Computed values

1. ordered Hf₀.₅Ti₁.₅N in Amm2: AM05 density of states within about 0.2 eV of the Fermi level 0.477 states/eV per atom
2. WTaS₂Se₂ in P3m1: optB88-vdW energy of formation -0.91 eV/atom
3. ordered K₀.₅Na₀.₅CuSe in P3̄m1, -3% biaxial strain in (0001), no Poisson relaxation: PET-OMAD-S+D3(BJ) (machine-learned potential) lowest optical phonon at the zone centre (negative if imaginary) 65.66 cm⁻¹
4. LiLaSTe in P3m1: HSE06 computed band gap 2.90 eV
5. chalcopyrite InCuS₂, (001) biaxial strain, ε = +2%: N12-SX computed band gap 1.28 eV; vs lab value: unstrained InCuS2 (chalcopyrite, I-42d): band gap = 1.53 eV (single crystal, 300 K, spectroscopic ellipsometry)
6. ordered In₁.₅Ga₀.₅S₁.₅Se₁.₅ in R3, (0001) biaxial strain, ε = -1%: HSE12 computed band gap 0.72 eV
7. Al₇PAs₄Sb₂ in R3m, using the Ga₇PAs₄Sb₂ cell parameters: r2SCAN0+SOC computed band gap 1.74 eV
8. Co₅MnAs in P4/mmm: PBEsol (remark: doubtful; without LO-TO splitting) top optical phonon 321 cm-1
9. SnLi₂BeS₄ in I4̄: r2SCAN density 2.840 g/cm³, mean distance to the nearest neighbour 2.237 Å, lattice constant a 5.562 Å, lattice constant c 10.20 Å, mean distance from the Li site to its 4 nearest neighbours 2.433 Å
10. ZrSi₂CGe₂ in Imm2: r2SCAN+rVV10 (remark: doubtful) density of states within about 0.2 eV of the Fermi level 0.338 states/eV per atom
11. ZnBa₂O₂I₂ in C2/m: PBEsol volume 26.7 Å³/atom
12. LiSb₃O₄Br₂ in Amm2: SevenNet-l3i5+D3(BJ) (machine-learned potential) shear modulus (Hill average) 25.81 GPa, Young's modulus (Hill average) 66.89 GPa, Poisson's ratio (Hill average) 0.296, longitudinal speed of sound in a polycrystal 3.927 km/s, transverse speed of sound in a polycrystal 2.115 km/s, elastic Debye temperature 272.6 K
13. ZrPdGe2 in P4/nmm, on the lattice of ZrAuGe2: LDA (remark: doubtful) density of states within about 0.2 eV of the Fermi level 0.572 states/eV per atom
14. WLiCsO₄ in I4̄: GW (G0W0 from r2SCAN) computed band gap 6.90 eV
15. Pt₄Sc₂YLaMg₂ in C222: PBEsol bulk modulus 101 GPa
16. Al₂LaCaSi₂ in P3̄m1: r2SCAN volume 22.7 Å³/atom